Calculated properties

1. GaAl2AsSb2 (space group P3m1), (11-20) surface, 6.4 Å film: HSE06@PBE ionization potential 5.28 eV
2. CdGeP₂ (space group R3m, rhombohedral), (112̄0)-oriented surface, 4.0 Å slab: PET-OMat-S (machine-learned potential) surface energy γ 0.29 J/m2
3. La₂Ni₄SiGe₃ (space group Amm2, orthorhombic): PBEsol formation energy -0.76 eV/atom
4. Mn₃Sn (space group P6₃/mmc, hexagonal), (0001)-oriented surface, 6.5 Å slab: PBE spin polarization near EF -41.86 %, maximum site-projected spin moment 3.361 μB
5. rutile GeO2 (space group P42/mnm), (101) surface, 7.3 Å film: HSE06@PBE calculated E_gap 3.54 eV [expt.: bulk GeO2 (rutile, P42/mnm): band gap = 4.68 eV (10 K, optical absorption)]
6. WMo (space group Pmmm), Zr substituting for W (next to 4 Mo and 4 W), 25% Zr: PBEsol electronic density of states near the Fermi level (within about 0.4 eV) 0.523 states/eV per atom
7. K₂TaSbO₆ (space group Fm3̄m, cubic), N-for-O substitution (N_O), 1/24 substitution: LDA total spin magnetic moment of the cell 1 μB, maximum site-projected spin moment 0.563 μB
8. HfTiTa₂Si₈ (space group Cm, monoclinic): PBEsol electronic density of states near the Fermi level (within about 0.4 eV) 0.404 states/eV per atom, mixing energy relative to TiTaSi₄ and HfTaSi₄ in the C2/m structure 1.643 meV/atom